Calculated properties

With PBEsol, we obtain for ordered Hf0.25Zr0.25Ti0.5O2 (Pm, No. 6) a mean atomic volume of 18.5 Å³ per atom.
With PET-MAD-S 1.6 (machine-learned potential), we obtain for Ag2S (P4_32_12, No. 96) a mean atomic volume of 20.3 Å³ per atom. As measured, Ag2S (P21/c) has a volume of 18.95 Å³/atom (diffraction).
Calculations on Ba2SbTaO6 (P4/mmm) with MACE-MPA-0 (machine-learned potential) yield a mean atomic volume of 15.6 Å³ per atom.
Calculations on Na4SnO3 (Cc, No. 9) with PBEsol yield a mean atomic volume of 16.7 Å³ per atom.
Calculations on ZrTi2C3 (Immm, No. 71) with PBE yield a mean atomic volume of 11.2 Å³ per atom.
With MACE-MPA-0 (machine-learned potential), we obtain for Fe3NiP2 (Pmn2_1, No. 31) a mean atomic volume of 10.8 Å³ per atom.
With PBEsol, we obtain for PtNiSi2 (P4mm, No. 99) a mean atomic volume of 12.9 Å³ per atom.
With PBEsol, we obtain for Sc2AlBiO6 (R3, No. 146) a mean atomic volume of 11.5 Å³ per atom.
With SevenNet-l3i5 (machine-learned potential), we obtain for M-type LuTaO4 (C2/c) a mean atomic volume of 12.0 Å³ per atom. In the lab, LuTaO4 (P2/c) shows a volume of 11.92 Å³/atom (diffraction).
With MACE-MPA-0 (machine-learned potential), we obtain for HfNbC2 (P4/mmm, No. 123) a mean atomic volume of 12.0 Å³ per atom.
With PBE, we obtain for Hf2NbTa2C5 (Imm2, No. 44) a mean atomic volume of 11.7 Å³ per atom.
With PET-MAD-S 1.6 (machine-learned potential), we obtain for IrAuIn4 (R-3m, No. 166) a mean atomic volume of 22.5 Å³ per atom.
Calculations on zinc-blende AlP (F-43m) with LDA yield a mean atomic volume of 20.2 Å³ per atom.
Calculations on K2TaBiO6 (Fm-3m, No. 225) with SevenNet-l3i5 (machine-learned potential) yield a mean atomic volume of 14.1 Å³ per atom.
With PET-OMAD-S (machine-learned potential), we obtain for ellisite (Tl3AsS3) a mean atomic volume of 25.5 Å³ per atom. Measurements on it find a volume of 26.41 Å³/atom (diffraction).
With PBEsol, we obtain for In2Al8P5Sb2As3 (Cm) a mean atomic volume of 24.1 Å³ per atom.
With PET-OMat-S (machine-learned potential), we obtain for ordered SrAl0.75Ga0.25SiH (P3m1, No. 156) a mean atomic volume of 19.1 Å³ per atom.
With PET-OMat-S (machine-learned potential), we obtain for FePd (R-3m, No. 166) a mean atomic volume of 13.9 Å³ per atom.
With MACE-MPA-0 (machine-learned potential), we obtain for CaAg (Cmcm, No. 63) a mean atomic volume of 27.4 Å³ per atom. In experiments on it, the volume is 27.05 Å³/atom (diffraction).
Calculations on LaRhSi3 (I4mm) with MACE-MPA-0 (machine-learned potential) yield a mean atomic volume of 18.3 Å³ per atom.
With EAM (force field), we obtain for PtCoAl4 (I422, No. 97) (remark: doubtful: it relaxed to a cell whose proportions differ from the given one's by over 8%) a mean atomic volume of 16.2 Å³ per atom.
With PBE, we obtain for AlB3Sb4 (P-43m) a mean atomic volume of 21.2 Å³ per atom.
Calculations on GdCo3Ni2 (Cmmm, No. 65) with MACE-MPA-0 (machine-learned potential) (remark: not the ground state) yield a mean atomic volume of 13.9 Å³ per atom.
Calculations on In4Sb3As (P-43m) with PBE yield a mean atomic volume of 34.7 Å³ per atom.
With PBEsol, we obtain for Ge3Sn3Si2 (Cm) a mean atomic volume of 26.2 Å³ per atom.
With PET-OMAD-S (machine-learned potential), we obtain for Te (Pm-3m, No. 221) a mean atomic volume of 31.1 Å³ per atom. Experimentally, Te (P3121) has a volume of 33.99 Å³/atom (diffraction).
With PBEsol, we obtain for BaCa2PbO (P4/mmm) a mean atomic volume of 26.0 Å³ per atom.
With MACE-MPA-0 (machine-learned potential), we obtain for Na2FeCdAs2 (P-4m2) a mean atomic volume of 21.4 Å³ per atom.
With PET-OMAD-S (machine-learned potential), we obtain for WTiS4 (Imma, No. 74) a mean atomic volume of 17.4 Å³ per atom.
Calculations on In2PO5 (P-1, No. 2) with LDA yield a mean atomic volume of 12.1 Å³ per atom. Experiment gives In2PO5 (P-1) a volume of 12.28 Å³/atom (diffraction).
With PET-MAD-S 1.6 (machine-learned potential), we obtain for HfWO4 (Pmn2_1, No. 31) a mean atomic volume of 11.9 Å³ per atom.
Calculations on BiSbTe3 (Cm, No. 8) with PBE+D3(BJ) yield a mean atomic volume of 32.5 Å³ per atom.